DFT results

| crystal | symmetry | case | measured | functional | result |
|---|---|---|---|---|---|
| ordered HfSe1.5S0.5 | - | 2D sheet | - | HSE03 | ionization energy 6.14 eV |
| WSeS | C2/m, monoclinic | 2D sheet, 3L | WSeS (alloy, P63/mmc): optical gap = 1.77 eV (1 layer, micro-photoluminescence peak) | HSE06@PBE | theoretical minimum direct band gap 2.015 eV |
| SnPtS2Se2 | C2/m, monoclinic | 2D sheet, 1 monolayer | - | PBE+D3(BJ) | cleavage energy 0.37 J/m² |
| CdHgSSe | Pmm2 | neutral S vacancy, 32-atom cell, from the pure elements | - | PBEsol | E_f 1.95 eV |